DFT results

[r²SCAN] monoclinic Ba6Lu2Al4O15 (space group P2/c): modulus of rigidity = 63 GPa, Young's modulus E = 158 GPa
[r²SCAN+U] monoclinic TlCa5Co2(SeO3)8 (space group P2/c): theoretical density = 3.89 g/cm^3, energy relative to competing phases = 21 meV atom⁻¹
[r²SCAN] rhombohedral Ba8Zn9Al2Si35 (space group R3): E_f = -0.23 eV atom⁻¹
[r²SCAN] tetragonal Cr5B3 (space group I4/mcm): E_f = -0.28 eV atom⁻¹ [expt.: formation enthalpy = -248.9 kJ/mol (tetragonal, 298 K)]
[HSE] Mg3ZnO4 (space group Cmmm): calculated band gap = 5.29 eV
[HSE] triclinic (H3O)8NiSn3Cl24·32H2O (space group P-1): calculated band gap including spin-orbit coupling = 2.33 eV
[r²SCAN+rVV10] trigonal NaSnTe (space group P-3m1), (0001)-oriented surface: vacuum work function = 3.67 eV
[r²SCAN] tetragonal triiron aluminide (space group P4/mmm): modulus of rigidity = 46 GPa, Young's modulus E = 126 GPa [expt.: Fe3Al (D03, Fm-3m): Young's modulus = 141 GPa (298 K)]
[r²SCANh] triclinic Mg11InSe4S8 (space group P1): E_f = -1.50 eV atom⁻¹
[r²SCAN] cubic Ta6NiPd (space group Pm-3): E_f = -0.12 eV atom⁻¹
[r²SCAN+rVV10] cubic SrTaO3, (221)-oriented surface: surface energy = 1.49 J m⁻²
[HSE] tetragonal Sr4GeSe2 (space group I-42d): calculated band gap = 1.32 eV
[r²SCAN+rVV10] Cs6OTe (space group R-3m): theoretical density = 3.52 g/cm^3, energy relative to competing phases = 40 meV atom⁻¹, cohesive energy = 2.18 eV atom⁻¹, density of states at the Fermi energy = 0.35 per eV per atom
[HSE] monoclinic K4Cu3NiS5 (space group Pm): calculated band gap = 0.00 eV
[HSE06+D3] HgCdTeSe (space group R3m): calculated direct gap E_g^dir = 0.48 eV, calculated band gap including spin-orbit coupling = 0.18 eV, theoretical density = 7.05 g/cm^3, energy relative to competing phases = 39 meV atom⁻¹
[HSE] monoclinic Sc3O4F (space group C2/m): calculated direct gap E_g^dir = 6.38 eV
[r²SCAN+rVV10] alpha-Bi2O2(SeO3): E_f = -1.26 eV atom⁻¹ [expt.: formation enthalpy = -902.5 kJ/mol (polycrystal, 298.15 K, solution calorimetry)]
[the study of doping limits (r²SCAN, against HSE06's band edges)] tetragonal erbium orthovanadate (space group I4_1/a): n-type doping limit below the CBM = -0.31 eV, E_F − E_V at the p-type doping limit = 1.23 eV, min(n-type doping limit below CBM, p-type doping limit above VBM) = -0.31 eV
[r²SCAN+rVV10] CuCd(OH)Cl2 (space group P-3m1): E_f = -1.00 eV atom⁻¹
[PBEsol, with faces that a learned potential relaxed and DFT didn't] Y2NiCuC2 (space group I4/mmm), face: (0 0 1): formation energy of a 5 nm nanoparticle from MLIP-relaxed slabs (no DFT relaxation) = -0.009 eV atom⁻¹
[r²SCAN] tetragonal YBiO4 (space group I4_1/a): calculated band gap = 1.40 eV
[G0W0 from HSE06 with spin-orbit coupling] monoclinic CaHg3Cd3O6(OH)Cl (space group C2/m), start: HSE06: calculated band gap = 2.96 eV
[r²SCAN] ZrCu4Ag (space group F-43m): magnetic moment per atom = 0.00 μB/atom
[HSE] niobium trisulfide-I: calculated band gap = 1.12 eV [expt.: band gap = 1.0 eV (photoconduction edge)]
[r²SCAN] L21 SmAg2In, neutral Sm vacancy (remark: 4f moments left out): change in total cell magnetization due to one vacancy = 0.00 Bohr magnetons
[HSE06, on the structure from r²SCAN+U] orthorhombic Sr7PbCu16O24 (space group Pmmm): electronic part of the relative permittivity (ε_el) = 4.75
[r²SCAN+rVV10] orthorhombic Sc4TaN5 (space group Immm): E_f = -2.11 eV atom⁻¹
[r²SCAN] Ti3O (space group Pmma): bulk modulus K = 151 GPa
[r²SCAN] In3Ti8O17 (space group C2/m): mean atomic volume = 13.0 A^3/atom
[r²SCAN] cubic AgIrO3 (space group F-43m) (remark: the magnetic order is undecided): largest atom-resolved magnetic moment = 0.19 Bohr magnetons, magnetization = 0.10 T, absolute DOS spin polarization at E_F = 21 %, E(lowest non-FM order) − E(FM) = 2 meV per magnetic atom
[r²SCAN+rVV10] K2NiF4-type calcium orthogermanate (space group I4/mmm), (110)-oriented surface (remark: may be polar): surface energy = 2.60 J m⁻²
[r²SCAN] Mn4AlB5 (space group Pmmm), element: Al: surface energy γ of the lowest-energy face in its most stable termination = 1.64 J m⁻², WF of the most easily formed facet in its most stable termination = 3.99 eV, Al fraction of the lowest-energy surface in top view = 88 %